At the PET-MAD-S 1.6 (machine-learned potential) level, NbRuCu2 (P4/mmm) shows a volume of 13.6 Å³/atom.
According to PET-OMat-S (machine-learned potential), La2CoNiSe6 (R-3) has a volume of 21.6 Å³/atom.
At the BLYP level, V2CuAl (I4/mmm) shows a volume of 13.8 Å³/atom.
According to r2SCAN meta-GGA, BaPbMo2O8 (I-4) has a volume of 15.8 Å³/atom.
According to HSE06 hybrid DFT, Sr2Y2AgAuSe6 (Amm2) has a volume of 25.6 Å³/atom.
According to mBEEF, Pb6CdSe7 (I4/mmm) has a volume of 28.9 Å³/atom.
According to PET-OMat-S (machine-learned potential), RhPdO2 delafossite (uniaxial [11-20] strain of -1%) has a volume of 12.3 Å³/atom.
According to HSEsol, Cu2HgPbS4 (I-42m) has a volume of 21.4 Å³/atom.
At the DFT-LDA level, A15 Zr3Au (Pm-3n) shows a volume of 19.6 Å³/atom. Experimentally, it has a volume of 20.64 Å³/atom (diffraction).
According to PET-MAD-S 1.6 (machine-learned potential), Nb3RuCN2 (Imm2) has a volume of 11.8 Å³/atom.
According to SevenNet-0 (machine-learned potential), Rh2Ga2Ge (P-3m1) has a volume of 16.1 Å³/atom.
At the mBEEF level, InBN2 (P-4m2) (+3% uniaxial strain along [001]) shows a volume of 10.1 Å³/atom.